Simulation summary

According to PET-MAD-S 1.6 (machine-learned potential), ScVSi2 (space group Pmc2_1) (uniaxial [001] strain of +1.5%) has an atomic volume of 15.4 Å³/atom.

At the PET-OMat-S (machine-learned potential) level, ordered Hg0.5Cd0.5Se (space group P3m1) (in the unit cell of HgZnSe2) shows a lowest optical-branch frequency at the BZ center (negative for an imaginary mode) of 13.11 cm⁻¹.

According to PBE+U, Na2CoCrF7 (space group C2/m) has a ΔE_f of -2.88 eV per atom.

According to PET-OMAD-S (machine-learned potential), ordered Mg0.5Cd0.5Te (space group P3m1) has an elastic tensor component C44 of 10.31 GPa.

According to GGA-PBEsol, ScBa2TaO6 (space group P4/mmm) (P4/mmm-ordered, unlike-pair fraction 67%) has an electron band mass of 0.58 m₀.

According to MACE-MPA-0 (machine-learned potential), sodium zinc orthosilicate (Na2ZnSiO4) (space group Pc) has an atomic volume of 13.1 Å³/atom. In experiments on it, the volume is 12.51 Å³/atom (diffraction).

At the GFN1-xTB (tight binding) level, SnGeSi (space group P3m1) (+2.4% strain along [0001], no Poisson relaxation) shows a strain energy of 5.375 meV/atom and a σ (uniaxial, tension positive) of 2.707 GPa.

According to SCAN, TaW2MoSi8 (space group P2/m) has a DOS near E_F (about ±0.4 eV) of 0.222 states/eV per atom.